K2SiH6 in P-3m1
functional: DFT-r2SCAN
lattice constant a: 5.336 Å
lattice constant c: 4.472 Å
density: 1.691 g/cm³
mean distance to the nearest neighbour: 1.848 Å

Sr₂ZrO₄ in #55
functional: evGW0@r2SCAN
theoretical band gap: 5.47 eV

ordered Ca₅Mg₀.₅Cd₀.₅ in #139
functional: DFT-HSE06
density of states within about 0.4 eV of the Fermi level: 0.781 states/eV per atom

calcium oxide, +1.5% axial strain in the [110] direction
functional: PET-OMat-S+D3(BJ) (machine-learned potential)
volume: 13.9 Å³/atom
experiment: unstrained CaO (Fm-3m): volume 13.97 Å³/atom (293 K, diffraction)

chalcopyrite ZnSiSb₂, +1% (100) biaxial strain, out-of-plane dimension fixed
functional: DFT-PBEsol
theoretical smallest direct gap: 0.458 eV

In₂Al₂P₃As in #115, fixed In₂Ga₂P₃As cell
functional: DFT-PBEsol
theoretical band gap: 1.09 eV

CdZn₂SeTe₂ in #156
functional: PET-MAD-S 1.6 (machine-learned potential)
bulk modulus: 45 GPa

SrAuAs in #187
functional: RPA@r2SCAN
formation energy: -0.95 eV/atom